[PBEsol] YBiO3 (space group P3m1, no. 156): calculated band gap E_g = 2.34 eV [expt.: YBiO3 (defective fluorite-type cubic, Fm-3m): smallest direct gap = 3.6 eV (film, spectroscopic ellipsometry and optical transmission)]
[LDA] anti-CdCl2-type Y2C(11-20) surface, thickness t = 7.2 Å: calculated band gap E_g = 0.00 eV [expt.: bulk Y2C (R-3m): band gap = 0 eV (metallic, no gap)]
[PBE0@PBE] 1T-HfS2 (space group P-3m1), sheet, 4 layers: calculated band gap E_g = 2.64 eV [expt.: bulk HfS2 (P-3m1): band gap = 1.7 eV]
[rev-vdW-DF2] ε-GaSe, 2D sheet, 4L: calculated band gap E_g = 0.96 eV [expt.: GaSe (trilayer, P-6m2): band gap = 2.3 eV (few layers, film, 3 layers, scanning tunnelling spectroscopy)]